{"formula": "Ru3CuSi2", "sg": "P4/mmm", "xc": "hybrid DFT (HSE06)", "remark": "doubtful: it includes the strain energy of another functional's geometry", "formation energy [eV/atom]": -0.46}
{"formula": "Ga3AlPBiAs2", "sg": "Pm, no. 6", "xc": "HSEsol+SOC", "calculated band gap [eV]": 0.20}
{"formula": "HgGa4Sb4Te", "sg": "R3m", "case": "+1% uniaxial strain along [11-20]", "xc": "PET-OMat-S (machine-learned potential)", "energy relative to the unstrained cell [meV/atom]": 0.520, "uniaxial stress, positive in tension [GPa]": 0.556}
{"formula": "CdMgZnSSe2", "sg": "Cc, no. 9", "case": "+1.5% uniaxial strain along [010]", "xc": "DFT-PBEsol", "remark": "without LO-TO splitting", "highest zone-center phonon frequency [cm-1]": 332}
{"formula": "AlNbO4", "sg": "I41md", "xc": "HSE12s", "bulk modulus [GPa]": 243}
{"formula": "In2ZnSnN4", "sg": "Pm, no. 6", "xc": "hybrid DFT (HSE06)", "calculated band gap [eV]": 0.59}
{"formula": "Cu2InAlTe4", "sg": "I-42m", "xc": "PET-OMAD-S+D3(BJ) (machine-learned potential)", "shear modulus (Hill average) [GPa]": 20.01, "Young's modulus (Hill average) [GPa]": 53.84, "elastic constant C11 [GPa]": 73.84, "elastic constant C12 [GPa]": 50.66, "elastic constant C13 [GPa]": 50.03, "elastic constant C33 [GPa]": 73.51}
{"formula": "Ca3SnTe4", "sg": "I-42m, no. 121", "xc": "B1WC", "calculated band gap [eV]": 1.82}
{"formula": "TiSi4C5", "sg": "I-4, no. 82", "case": "+1.2% biaxial strain in the (001) plane", "xc": "DFT (r2SCAN)", "static dielectric constant": 13.2}
{"formula": "ordered Ga0.25Al0.75N", "sg": "R-3m, no. 166", "xc": "DFT-PBEsol", "calculated smallest direct gap [eV]": 3.838, "measured": "Ga0.25Al0.75N (alloy, P63mc): band gap 5.2 eV (film, doped, 295 K, photoluminescence)"}
{"formula": "hexagonal MoP", "case": "+1.5% shear strain between [0001] and [11-20]", "xc": "hybrid DFT (HSE06)", "calculated band gap [eV]": 0.00, "measured": "unstrained MoP (P-6m2): band gap 0 eV (a metal, no gap)"}
{"formula": "Pt8Co2ZnHg", "sg": "I4/mmm, no. 139", "xc": "DFT (r2SCAN)", "density [g/cm³]": 18.16, "mean distance to the nearest neighbour [Å]": 2.696, "lattice constant a [Å]": 3.912, "lattice constant c [Å]": 23.24, "mean distance from the Co site to its 12 nearest neighbours [Å]": 2.673}
{"formula": "ordered PbSi0.5Ge1.5", "sg": "Cm, no. 8", "case": "at 4 GPa", "xc": "DFT-PBEsol", "density of states within about 0.2 eV of the Fermi level [states/eV per atom]": 0.091}
{"formula": "tetragonal MoB", "case": "-0.8% biaxial strain in the (100) plane", "xc": "DFT-PBEsol", "density of states within about 0.2 eV of the Fermi level [states/eV per atom]": 0.329, "energy relative to the unstrained cell [meV/atom]": 2.657, "mean in-plane stress, positive in tension [GPa]": -5.248}
{"formula": "V4Cr", "sg": "I4/m", "xc": "SevenNet-l3i5 (machine-learned potential)", "volume [Å³/atom]": 13.0}
{"formula": "Zr2TiTe6", "sg": "R-3, no. 148", "xc": "r2SCAN+rVV10", "formation energy [eV/atom]": -0.97}
{"formula": "Sr2BrClI2", "sg": "Cm, no. 8", "xc": "PET-OMat-S (machine-learned potential)", "remark": "doubtful: it includes the strain energy of another functional's geometry", "energy of mixing from SrBrI and SrClI in the C2/m structure [meV/atom]": 6.900}
{"formula": "monoclinic HfO2", "sg": "P21/c", "case": "-1.2% uniaxial strain along [100]", "xc": "DFT (r2SCAN)", "lowest optical phonon at the zone centre (negative if imaginary) [cm⁻¹]": 123.7, "mean lattice thermal conductivity at 300 K [W/(m K)]": 13.23, "mean lattice thermal conductivity at 300 K with a single isotope of each element [W/(m K)]": 13.29, "measured": "unstrained HfO2 (monoclinic, P21/c): thermal conductivity 1.14 W/(m K)"}
{"formula": "Cs3Au2Br", "sg": "P4/mmm, no. 123", "xc": "PBEsol+D3(BJ)", "remark": "doubtful: it includes the strain energy of another functional's geometry", "formation energy [eV/atom]": -0.76}
{"formula": "Ga3B2As5", "sg": "R3m, no. 160", "xc": "HISS+SOC", "calculated smallest direct gap [eV]": 0.945}
{"formula": "NbN", "sg": "R3m, no. 160", "xc": "DFT-PBEsol", "calculated band gap [eV]": 0.00, "measured": "NbN (Fm-3m): band gap 0 eV (a metal, no gap)"}
{"formula": "MgScGa2", "sg": "P4/mmm", "xc": "HISS", "volume [Å³/atom]": 17.9}
{"formula": "Sb2SiO5", "sg": "Cmc2_1, no. 36", "xc": "MACE-MPA-0 (machine-learned potential)", "volume [Å³/atom]": 14.2}
{"formula": "NaBiSe2", "sg": "R-3m", "case": "on the lattice of NaErSe2", "xc": "DFT (r2SCAN)", "calculated smallest direct gap [eV]": 1.599}
{"formula": "Zn6SSe2Te3", "sg": "P3m1, no. 156", "xc": "DFT-PBEsol", "hole mass (harmonic mean over directions) [m_e]": 0.241, "shear modulus (Hill average) [GPa]": 25.62, "Young's modulus (Hill average) [GPa]": 66.89, "elastic constant C11 [GPa]": 92.49, "elastic constant C12 [GPa]": 41.86}
{"formula": "BaSr3SbBr5", "sg": "Imm2, no. 44", "case": "-2.4% biaxial strain in the (010) plane, other dimensions held", "xc": "hybrid DFT (HSE06)", "calculated band gap [eV]": 1.96}
{"formula": "2H-WSe2", "sg": "P6_3/mmc, no. 194", "case": "+2.25% shear strain between [1-100] and [11-20]", "xc": "rVV10", "lowest optical phonon at the zone centre (negative if imaginary) [cm⁻¹]": 20.55}
{"formula": "Ti2ZnSn", "sg": "P4/mmm, no. 123", "xc": "PET-MAD-S 1.6 (machine-learned potential)", "shear modulus (Hill average) [GPa]": 57.90, "Young's modulus (Hill average) [GPa]": 147.5, "elastic constant C11 [GPa]": 150.0, "elastic constant C12 [GPa]": 77.27, "elastic constant C13 [GPa]": 83.82, "elastic constant C33 [GPa]": 201.7}
{"formula": "Rh2CuAl", "sg": "P4/mmm, no. 123", "xc": "PBEsol+DMFT", "largest lasting moment of a d shell in the paramagnet [μB]": 0.134, "largest instantaneous moment of a d shell [μB]": 1.154, "mass enhancement of the quasiparticles": 1.169}
{"formula": "Sr3STe2", "sg": "P-3m1", "xc": "optB88-vdW", "formation energy [eV/atom]": -2.14}
{"formula": "Cs6Te2SeS", "sg": "P3, no. 143", "xc": "hybrid DFT (HSE06)", "calculated smallest direct gap [eV]": 2.741}
{"formula": "CaScSe2", "sg": "P4/mmm, no. 123", "xc": "PET-OMAD-S (machine-learned potential)", "remark": "without LO-TO splitting", "highest zone-center phonon frequency [cm-1]": 269}